Task: estimate the r2SCAN result for trigonal Mg1 S1 Se1 Zn1 (P3m1) (+2% equibiaxial strain in (0001)).
Answer: cell volume per atom 23.3 A^3/atom

Q: What does PET-MAD-S 1.6 (machine-learned potential) give for monoclinic Ge2 N4 Si1 (Cc) (+1.5% equibiaxial strain in (100))?
A: The cell volume per atom is 10.8 A^3/atom.

Q: What does rev-vdW-DF2 give for monoclinic Cl2 In1 P2 V1 (Pm)?
A: The cell volume per atom is 21.0 A^3/atom.

Q: What does PBEsol give for orthorhombic Cd1 F3 H3 Ti1 (Pmmm) (-2.4% uniaxial deformation along [010])?
A: The cell volume per atom is 14.7 A^3/atom.

Task: estimate the optB88-vdW result for LaLuF6 (P2/m).
Answer: cell volume per atom 15.6 A^3/atom

Q: What does LDA give for rhombohedral Cu1 Ga1 Se4 Zn2 (R3m) (-1% equibiaxial strain in (0001))?
A: The cell volume per atom is 21.5 A^3/atom.

Task: estimate the PBE result for NaMnAsO4 (Pnma) (remark: not the ground state).
Answer: cell volume per atom 13.2 A^3/atom
In the lab, NaMnAsO4 (Pnma) shows a volume of 12.76 Å³/atom (diffraction).

Q: What does r2SCAN give for LaNbO4 (P-4m2)?
A: The cell volume per atom is 12.6 A^3/atom.
Measurements on LaNbO4 (C2/c) find a volume of 13.85 Å³/atom (diffraction).

Task: estimate the r2SCAN result for tetragonal Ge1 Se1 Sn1 Te1 (P4mm).
Answer: cell volume per atom 28.1 A^3/atom

Task: estimate the LDA result for rhombohedral S7 Sn4 Te1 (R3m) (+2% equibiaxial strain in (0001)).
Answer: cell volume per atom 24.4 A^3/atom

Task: estimate the CHGNet 0.3.0 (machine-learned potential) result for Co2FeAl (Fm-3m).
Answer: cell volume per atom 11.6 A^3/atom

Task: estimate the rigid-ion Morse (force field) result for tetragonal SrZrO3 (I4/mcm).
Answer: cell volume per atom 14.1 A^3/atom
Experimentally, SrZrO3 (Pnma) has a volume of 13.79 Å³/atom (diffraction).

Task: estimate the r2SCAN result for SrHfSb2S2 (P4mm).
Answer: cell volume per atom 24.3 A^3/atom

Q: What does PBEsol give for monoclinic C1 Mo2 N2 Ta1 (Cm) (+1.6% equibiaxial strain in (100))?
A: The cell volume per atom is 10.5 A^3/atom.

Task: estimate the PET-OMat-S (machine-learned potential) result for monoclinic Mg1 O2 Sn1 (Pm).
Answer: cell volume per atom 17.1 A^3/atom

Task: estimate the PBE+D3(BJ) result for MoSSe (P3m1).
Answer: cell volume per atom 18.5 A^3/atom